HfNb5Ti4Si6 (No. 38) was studied in PBE, where its mean atomic volume equals 15.9 A^3/atom.
Within HSE06@PBE, CdZnSiO4 (Pmc21) (at 4 GPa) is found to have a calculated minimum direct energy gap of 3.179 eV.
Within rev-vdW-DF2, PbGePBr (No. 31) (-1% biaxial strain in the (010) plane) is found to have a strain energy per atom of 1.248 meV/atom and a mean in-plane stress (negative in compression) of -0.780 GPa.
Within PBEsol, Ge5Si (No. 44) (+0.5% biaxial strain in the (001) plane) is found to have a mean atomic volume of 22.6 A^3/atom.
Ga5Al3Se8 (P3m1) (-1% biaxial strain in the (0001) plane) was studied in PBE+D3(BJ), where its hole effective mass (harmonic mean over directions) equals 0.339 mₑ, its strain energy per atom equals 1.761 meV/atom and its mean in-plane stress (negative in compression) equals -1.173 GPa.
CuS (copper(II) sulfide) (No. 131) was studied in PBE+D4 (remark: without LO-TO splitting), where its highest-frequency Γ mode without LO–TO splitting equals 353 1/cm. Experiment gives CuS (hexagonal, P63/mmc) a highest zone-centre phonon of 474 cm⁻¹ (film, Raman spectroscopy).
LaGdO3 (lanthanum gadolinium oxide) (No. 156) was studied in MACE-MPA-0 (machine-learned potential), where its single-crystal elastic constant C11 equals 194.2 GPa, its single-crystal elastic constant C12 equals 127.8 GPa, its single-crystal elastic constant C13 equals 78.96 GPa, its single-crystal elastic constant C33 equals 145.4 GPa and its single-crystal elastic constant C44 equals 52.38 GPa.
Within PBEsol, L12 Au3Ni (at 6 GPa) is found to have a mean atomic volume of 15.2 A^3/atom.
stannite Ag2CdSnS4 was studied in PET-OMat-S+D3(BJ) (machine-learned potential), where its enthalpy of formation equals -0.40 eV/atom. Experiment gives Ag2CdSnS4 (phase not stated) a formation enthalpy of -383.3 kJ/mol, or -0.4966 eV/atom (298 K).
Within r2SCAN, Ba2Ta2O7 (No. 74) (+2.25% biaxial strain in the (010) plane) is found to have a mean atomic volume of 15.2 A^3/atom.
rutile vanadium dioxide was studied in SevenNet-0 (machine-learned potential) (remark: without LO-TO splitting), where its highest-frequency Γ mode without LO–TO splitting equals 583 1/cm. Experimentally, VO2 (low-temperature phase, P21/c) has a highest zone-centre phonon of 710 cm⁻¹ (infrared-active, E perpendicular to a_m, infrared spectroscopy).
Within GW (G₀W₀@PBE), AlCl3 (aluminum chloride) (No. 12) (+1% uniaxial strain along [010], other dimensions held) is found to have a calculated minimum direct energy gap of 7.940 eV.
InMnO3 (No. 194) (spins alternating (0001) planes) was studied in PBEsol, where its electronic density of states near the Fermi level (within about 0.2 eV) equals 0.157 states/eV per atom, its largest local magnetic moment (spin contribution) equals 2.967 μ_B and its total energy relative to the ferromagnetically initialized calculation equals 0.22 meV per Mn atom. Experiment gives InMnO3 (P63cm) an ordered moment of 3.25 μB (for Mn, at 1.5 K, by neutron diffraction, on a powder).
Ag5Sb (No. 155) was studied in PBEsol, where its enthalpy of formation equals 0.02 eV/atom.
SrCaTa2O6 (No. 123) (at 8 GPa) was studied in r2SCAN, where its calculated band gap equals 0.00 eV.
Within PBE+U, Lu4GdNi19B6 (No. 191) is found to have a net spin moment of 0.23 Bohr magnetons per atom.
HfSnTi2O8 (No. 3) was studied in WC (remark: doubtful: it includes the strain energy of another functional's geometry), where its enthalpy of formation equals -2.85 eV/atom.
Within PBEsol, silicon-XII (+0.5% biaxial strain in the (0001) plane) is found to have a lowest ω_opt(Γ) (< 0 if imaginary) of 122.2 1/cm.
Ge4SSe2Te (No. 6) (+0.5% uniaxial strain along [010]) was studied in rev-vdW-DF2, where its mean atomic volume equals 24.2 A^3/atom.
Ni3Cu3Sn2 (No. 38) (-3% biaxial strain in the (001) plane) was studied in PBE, where its mean atomic volume equals 13.4 A^3/atom.
Within TPSS, BaLa2Zr (No. 187) (remark: doubtful) is found to have an avg. Fermi velocity v_F of 2.512 10⁵ m/s.
Within PBEsol, NaCdSb (Pnma) (-1.2% biaxial strain in the (100) plane) is found to have a mean atomic volume of 25.9 A^3/atom.
PbSrSn2O6 (No. 25) was studied in PBE, where its Debye temperature derived from elastic moduli equals 423.1 K.
Within PET-OMAD-S (machine-learned potential), Zn7HgSe6Te2 (No. 38) is found to have a compression modulus of 57 GPa.
Ca8ZnCuO10 (No. 166) was studied in MACE-MPA-0 (machine-learned potential), where its lowest ω_opt(Γ) (< 0 if imaginary) equals -64.68 1/cm.
Within PET-OMat-S (machine-learned potential), CrV3O6 (No. 146) (remark: without LO-TO splitting) is found to have a highest-frequency Γ mode without LO–TO splitting of 642 1/cm.
CsRbSiBrI5 (No. 44) (+2.4% biaxial strain in the (001) plane) was studied in r2SCAN, where its mean atomic volume equals 41.9 A^3/atom.
Within GLLB-SC, Li3Sb (lithium antimonide) (No. 225) (+1.2% biaxial strain in the (111) plane) is found to have a hole effective mass (harmonic mean over directions) of 0.319 mₑ.
Within PBE, KSrCO3F (No. 187) is found to have a mean atomic volume of 16.7 A^3/atom. In the lab, it shows a volume of 16.07 Å³/atom (293 K, diffraction).
AlN (aluminum nitride) (No. 216) (+1% uniaxial strain along [001]) was studied in PBE, where its mean atomic volume equals 10.7 A^3/atom. In experiments on unstrained AlN (P63mc), the volume is 10.43 Å³/atom (diffraction).
Within PW91, CdMn2ZnTe4 (No. 160) (-0.8% uniaxial strain along [11-20]) is found to have a net spin moment of 1.25 Bohr magnetons per atom.
Within PBE, LaB6 (lanthanum hexaboride) (No. 221) (+1.5% biaxial strain in the (001) plane) is found to have an electronic density of states near the Fermi level (within about 0.2 eV) of 0.132 states/eV per atom.